Computed values

Q: What does PET-MAD-S 1.6 (machine-learned potential) give for spinel cobalt(II,III) oxide?
A: The volume is 9.0 Å³ per atom.
In the lab, it shows a volume of 9.43 Å³/atom (301 K, diffraction).

Task: estimate the PBE result for rock-salt ScN (Fm-3m) (+3% biaxial strain in the (001) plane).
Answer: volume 12.0 Å³ per atom
When unstrained ScN (Fm-3m) is measured, the volume is 10.94 Å³/atom (diffraction).

Task: estimate the PBE result for BAlNSb (Pmc2_1).
Answer: volume 18.5 Å³ per atom

Task: estimate the LDA result for the bismuth vanadium selenide BiVSe4 (Cm) (under an applied pressure of 2 GPa).
Answer: volume 21.9 Å³ per atom

Task: estimate the r2SCAN+rVV10 result for Zr2S3Se (P3m1).
Answer: volume 23.5 Å³ per atom

Q: What does PBE give for MoPt2-type Ni2V (under an applied pressure of 4.5 GPa)?
A: The volume is 11.2 Å³ per atom.
Measurements on Ni2V (Immm) at ambient pressure find a volume of 11.57 Å³/atom (diffraction).

Task: estimate the rev-vdW-DF2 result for Ge2SbGaS5 (P3m1).
Answer: volume 20.7 Å³ per atom

Q: What does PBE give for GeSi2O6 (C2)?
A: The volume is 13.2 Å³ per atom.

Task: estimate the AM05 result for cesium lithium chromate (F-43m) ((111) plane strained biaxially by +3%).
Answer: volume 20.5 Å³ per atom

Task: estimate the GFN1-xTB (tight binding) result for Mo4SSe7 (P3m1) ((0001) plane strained biaxially by +0.5%) (remark: doubtful: it relaxed to a cell whose proportions differ from the given one's by over 8%).
Answer: volume 20.1 Å³ per atom

Task: estimate the MACE-MPA-0 (machine-learned potential) result for beta-zirconium monosilicide ((010) plane strained biaxially by -0.75%).
Answer: volume 17.4 Å³ per atom
In the lab, unstrained ZrSi (Cmcm) shows a volume of 17.49 Å³/atom (diffraction).

Q: What does MEAM (force field) give for intermetallic MnFeNi2 (Pmmm) (remark: doubtful: it relaxed to a cell whose proportions differ from the given one's by over 8%)?
A: The volume is 11.6 Å³ per atom.

Q: What does SCAN give for tetragonal platinum(II) oxide?
A: The volume is 12.7 Å³ per atom.
Experimentally, it has a volume of 12.34 Å³/atom (diffraction).

Q: What does PBE give for cubic perovskite barium zirconate?
A: The volume is 15.1 Å³ per atom.
Experiment gives it a volume of 14.73 Å³/atom (diffraction).

Q: What does LDA give for Cd3SnSe2Te2 (P4mm) ((001) plane strained biaxially by +1%)?
A: The volume is 25.5 Å³ per atom.

Q: What does PBE+D3(BJ) give for SnW2MoS8 (P3m1)?
A: The volume is 18.4 Å³ per atom.

Q: What does MACE-MPA-0 (machine-learned potential) give for intermetallic FePt2Ni (Pmmm) (under uniaxial strain of +2.4% in the [001] direction)?
A: The volume is 13.8 Å³ per atom.

Task: estimate the MACE-MPA-0 (machine-learned potential) result for the barium zirconium tin oxide Ba2ZrSnO6 (P4/mmm) (under uniaxial strain of -2% in the [110] direction).
Answer: volume 14.9 Å³ per atom

Q: What does PET-MAD-S 1.6 (machine-learned potential) give for spinel zinc indate (Fd-3m) (under uniaxial strain of +2.4% in the [001] direction)?
A: The volume is 12.8 Å³ per atom.

Task: estimate the PET-OMat-S (machine-learned potential) result for Zr5CO4 (R-3m) (under an applied pressure of 6 GPa).
Answer: volume 12.0 Å³ per atom

Q: What does PBE give for the lead mercury telluride PbHgTe2 (R-3m) (under an applied pressure of 4 GPa)?
A: The volume is 29.6 Å³ per atom.

Q: What does PBE give for the tantalum vanadium oxide TaVO5 (I4mm)?
A: The volume is 17.1 Å³ per atom.
As measured, TaVO5 (Pnma) has a volume of 16.19 Å³/atom (diffraction).

Task: estimate the PET-OMat-S (machine-learned potential) result for the indium gallium phosphide In2Ga3P5 (R3m) ((0001) plane strained biaxially by -2.25%).
Answer: volume 22.3 Å³ per atom

Task: estimate the PBE result for the tantalum chromium aluminum carbide Ta5Cr3Al2C6 (P3m1) ((0001) plane strained biaxially by -1.5%).
Answer: volume 11.8 Å³ per atom

Q: What does PET-OMAD-S (machine-learned potential) give for the silver indium silicide Ag2In2Si (Cm)?
A: The volume is 19.7 Å³ per atom.

Q: What does SevenNet-0 (machine-learned potential) give for HfGeN2 (P4/mmm)?
A: The volume is 11.8 Å³ per atom.

Q: What does AM05 give for SiGe5P8 (Pm)?
A: The volume is 22.6 Å³ per atom.

Q: What does SevenNet-l3i5 (machine-learned potential) give for Pd (Fm-3m) (at 7.5 GPa)?
A: The volume is 14.9 Å³ per atom.
In experiments on Pd (Fm-3m) at ambient pressure, the volume is 14.75 Å³/atom (diffraction).

Q: What does SevenNet-l3i5 (machine-learned potential) give for calcium sulfate (Pmn2_1)?
A: The volume is 13.7 Å³ per atom.
Experiment gives CaSO4 (Cmcm) a volume of 12.73 Å³/atom (diffraction).

Q: What does optB88-vdW give for MoTiS2Se2 (P3m1)?
A: The volume is 20.5 Å³ per atom.

Q: What does PBEsol give for MgSnH3 (Cmcm) (at 8 GPa)?
A: The volume is 10.3 Å³ per atom.

Q: What does PBE give for InBPAs (Pmm2)?
A: The volume is 19.4 Å³ per atom.